{"formula": "SnGe3HfSiN8", "sg": "No. 6", "xc": "GGA-PBE", "theoretical band gap [eV]": 1.4}
{"formula": "C11b Zr2Pd(100) surface", "case": "8.3 Å thick", "xc": "r²SCAN", "theoretical band gap [eV]": 0.0}
{"formula": "cuprite (Cu2O)", "case": "(111) face, 10.0 Å thick", "xc": "LDA", "theoretical band gap [eV]": 0.5, "observed": "bulk Cu2O (cuprite, Pn-3m): band gap = 2.17 eV"}
{"formula": "GaLu2InO6", "sg": "R3", "xc": "GGA-PBEsol", "theoretical band gap [eV]": 2.9}
{"formula": "ordered Ga0.5Al0.5N(11-20) surface", "sg": "No. 156", "case": "9.4 Å thick", "xc": "HSE06@PBE", "theoretical band gap [eV]": 3.6}
{"formula": "cubic LaAlO3", "xc": "GGA-PBEsol", "theoretical band gap [eV]": 3.4, "observed": "LaAlO3 (perovskite, R-3c): band gap = 5.6 eV"}
{"formula": "MgGeN2(11-20) surface", "sg": "No. 156", "case": "6.5 Å thick", "xc": "HSE", "theoretical band gap [eV]": 2.2, "observed": "MgGeN2 (Pna21): band gap = 4.28 eV (film, optical transmittance)"}
{"formula": "ordered PtCd0.5Zn0.5(110) surface", "sg": "No. 123", "case": "8.2 Å thick", "xc": "GGA-PBEsol", "theoretical band gap [eV]": 0.0}
{"formula": "Al6Sb5As", "sg": "No. 157", "xc": "PBE0@PBE", "theoretical band gap [eV]": 2.2}
{"formula": "ReCoB(100) surface", "sg": "No. 62", "case": "8.3 Å thick", "xc": "r²SCAN", "theoretical band gap [eV]": 0.0}
{"formula": "SnO2(010) surface", "sg": "No. 61", "case": "4.8 Å thick", "xc": "GGA-PBEsol", "theoretical band gap [eV]": 2.4, "observed": "bulk SnO2 (phase not stated): band gap = 3.6 eV (macroscopic bulk)"}
{"formula": "MoSTe", "sg": "Cm", "xc": "HSE06@PBE", "theoretical band gap [eV]": 1.2}
{"formula": "LaScTe3", "sg": "No. 156", "case": "2D sheet, number of layers: 1", "xc": "PBE+D3(BJ)", "theoretical band gap [eV]": 0.8}
{"formula": "RuSe2(001) surface", "sg": "No. 205", "case": "8.9 Å thick", "xc": "HSE06@PBE", "theoretical band gap [eV]": 1.4, "observed": "bulk RuSe2 (Pa-3): band gap = 0.76 eV (single crystal, optical absorption)"}
{"formula": "fluorite-type Al2Cu(110) surface", "sg": "No. 225", "case": "12.2 Å thick", "xc": "PBEsol+D3", "theoretical band gap [eV]": 0.0, "observed": "bulk Al2Cu (Al2Cu type, I4/mcm): band gap = 0 eV (a metal, no gap)"}
{"formula": "Na2LiSc3N3Cl3", "sg": "No. 8", "xc": "GGA-PBEsol", "theoretical band gap [eV]": 3.4}